Computed values

Ca$_2$CdSnCl$_8$ in #99
functional: PBE+D3(BJ)
mean atomic volume: 27.2 Å³ per atom

2H-germanium, (0001) in-plane biaxial strain of +2.4%
functional: Tersoff (force field)
mean atomic volume: 23.5 Å³ per atom
measured: unstrained Ge (Fd-3m): volume = 22.63 Å³/atom (298 K, diffraction)